compound  symmetry  system  theory  remark  result  lab value
alpha-Si3N4  -  (0001) plane strained biaxially by -1%  MACE-MPA-0 (machine-learned potential)  -  volume 10.5 Å³ per atom  unstrained Si3N4 (P31c): volume 10.49 Å³/atom (diffraction)
cubic Ca2TiBiO6  Fm-3m  in the unit cell of Sr2TiBiO6  DFT-LDA  -  mean density of states in a window of roughly ±0.2 eV centred on E_F 0.194 states/eV per atom  -
monoclinic TiPt2CoSi4  Pm  -  MACE-MPA-0 (machine-learned potential)  -  volume 14.5 Å³ per atom  -
orthorhombic RhCo  Imma  -  DFT (PBE)  doubtful: a missing or small moment may come from starting with too little spin, or none  mean density of states in a window of roughly ±0.4 eV centred on E_F 1.745 states/eV per atom  -
Ga3Al3As5Sb  Cm  +2% biaxial strain in the (001) plane  MACE-MPA-0+D3(BJ) (machine-learned potential)  -  energy difference ΔE with respect to the unstrained lattice 8.609 meV atom⁻¹; avg. in-plane stress (+ = tension) 2.816 GPa  -
ZnTe  -  -  SCAN  without LO-TO splitting  highest-frequency Γ mode without LO–TO splitting 183 1/cm  highest zone-centre phonon 177 cm⁻¹ (zinc blende, single crystal, 300 K, off-resonance Raman)
tetragonal CuCoAl2  P4/mmm  -  DFT (PBE)  -  calculated band gap 0.00 eV  -
SnGeSi4  P3m1  +1.5% uniaxial strain along [1-100], other dimensions held  GFN1-xTB (tight binding)  without LO-TO splitting  highest-frequency Γ mode without LO–TO splitting 412 1/cm  -
rhombohedral Fe2CoMn  R3m  (0001) plane strained biaxially by -0.5%  DFT (PBEsol)  doubtful  mean density of states in a window of roughly ±0.2 eV centred on E_F 1.398 states/eV per atom; mean magnitude of the group velocity on the Fermi surface 2.491 10⁵ m/s; degree of spin polarisation around E_F -4.67 %; max. atomic spin moment m_s 2.219 μB  -
orthorhombic Ba3HfZr2O9  Cmmm  (001) plane strained biaxially by -1.5%  HSE06@PBE  -  calculated band gap 5.12 eV  -
rhombohedral AgNiAl2  R3m  -  DFT (r2SCAN)  -  calculated band gap 0.00 eV  -
cubic Na3AgO  Pm-3m  (001) plane strained biaxially by -1.6%  DFT (PBEsol)  -  lowest optical-branch frequency at the BZ center (negative for an imaginary mode) 88.46 1/cm  -